According to r²SCAN, ZrTi$_{2}$NiSi$_{4}$ (Pm) has a V/N of 15.5 Å3/atom.
At the r²SCAN+D3(BJ)-ATM+SOC level, Mo$_{3}$Cd (Pm$\bar{3}$n) shows a V/N of 16.1 Å3/atom.
According to PBEsol, La$_{2}$Y$_{2}$GePTe$_{2}$ (Cmmm) (superlattice with a 1 + 1 repeat) has a V/N of 28.2 Å3/atom.
According to LAK, Cu3Au-type Pt$_{3}$Sn has a V/N of 17.0 Å3/atom. In the lab, it shows a volume of 16.00 Å³/atom (diffraction).
At the r²SCAN level, Ir$_{2}$Sn$_{2}$SeS (Pc) (superlattice with a 2 + 2 repeat) shows a V/N of 19.6 Å3/atom.
According to r²SCAN, Li$_{2}$Cd$_{2}$Ag (P4/m) (superlattice with a 1 + 1 repeat) (remark: doubtful) has a V/N of 17.7 Å3/atom.
According to PBEsol, ErPS$_{4}$ (I4$_{1}$/amd) has a V/N of 22.6 Å3/atom. In experiments on ErPS4 (I41/acd), the volume is 22.22 Å³/atom (diffraction).
According to GFN1-xTB (tight binding), In$_{2}$AsP (P4/nmm) (superlattice with a 2 + 2 repeat) has a V/N of 19.6 Å3/atom.
At the PBEsol level, MgLaGa$_{4}$ (F$\bar{4}$3m) shows a V/N of 20.1 Å3/atom.
At the r²SCAN level, Mg2SeS (Pmc21) (1 + 1 superlattice) shows a V/N of 24.3 Å3/atom.
According to r²SCAN, B1 MgSe has a V/N of 20.5 Å3/atom.
According to MS-B86bl, FrKAg$_{2}$Te$_{2}$ (P$\bar{3}$m1) has a V/N of 36.7 Å3/atom.
At the MACE-MPA-0 (machine-learned potential) level, NiAuSn$_{4}$ (P4/mmm) shows a V/N of 23.7 Å3/atom.
At the rigid-ion Morse (force field) level, cubic CaZrO$_{3}$ shows a V/N of 14.0 Å3/atom. In the lab, CaZrO3 (Pm-3m) shows a volume of 12.99 Å³/atom (diffraction).
At the PBEsol level, Co$_{3}$Cu (Imm2) shows a V/N of 10.6 Å3/atom.
At the r²SCAN level, Ca$_{4}$Mg$_{3}$Cd (Im$\bar{3}$m) shows a V/N of 30.3 Å3/atom.
According to PET-OMat-S (machine-learned potential), LaYN$_{2}$ (P4/mmm) (superlattice with a 3 + 3 repeat) has a V/N of 16.8 Å3/atom.
According to SevenNet-0 (machine-learned potential), Y$_{2}$TaNbO$_{8}$ (I$\bar{4}$) (superlattice with a 1 + 1 repeat) has a V/N of 12.8 Å3/atom.
At the r²SCAN level, U$_{2}$CuAuSn$_{2}$ (P$\bar{3}$m1) (superlattice with a 2 + 2 repeat) shows a V/N of 21.2 Å3/atom.
At the MACE-MPA-0 (machine-learned potential) level, Cu$_{10}$InPb (Pmmm) shows a V/N of 13.9 Å3/atom.
At the PBEsol level, rocksalt VC shows a V/N of 8.7 Å3/atom. When it is measured, the volume is 9.14 Å³/atom (diffraction).
At the MACE-MPA-0 (machine-learned potential) level, Cr3Fe3N2 (P312) (2 + 2 superlattice) shows a V/N of 10.0 Å3/atom.
At the HSE12s level, YNi$_{2}$SiGe (Pma2) (superlattice with a 2 + 2 repeat) shows a V/N of 15.1 Å3/atom.
At the PBEsol level, Ti$_{2}$MgZnGa$_{2}$ (P$\bar{3}$m1) (superlattice with a 2 + 2 repeat) shows a V/N of 15.7 Å3/atom.
According to HSE06, wurtzite GaN (P6$_{3}$mc) has a V/N of 11.4 Å3/atom. In experiments on GaN (P63mc), the volume is 11.52 Å³/atom (diffraction).
At the PBEsol level, TaNi2Al (Fm-3m) shows a V/N of 13.0 Å3/atom.
At the PET-OMAD-S (machine-learned potential) level, VZnAlGa (Pmm2) (superlattice with a 2 + 2 repeat) shows a V/N of 14.0 Å3/atom.
At the PBEsol level, WRh$_{2}$Co (Ama2) shows a V/N of 13.1 Å3/atom.
According to MACE-MPA-0 (machine-learned potential), CoIn$_{2}$ (I4/mcm) has a V/N of 18.9 Å3/atom. In experiments on CoIn2 (Fddd), the volume is 18.46 Å³/atom (diffraction).
According to r²SCAN, TiIr$_{5}$ (Cmmm) has a V/N of 14.4 Å3/atom.
According to r²SCAN, Ti2Zn3Rh3 (R-3m) (1 + 1 superlattice) has a V/N of 14.2 Å3/atom.
At the rev-vdW-DF2 level, PNBrCl (Cm) (superlattice with a 1 + 1 repeat) shows a V/N of 25.1 Å3/atom.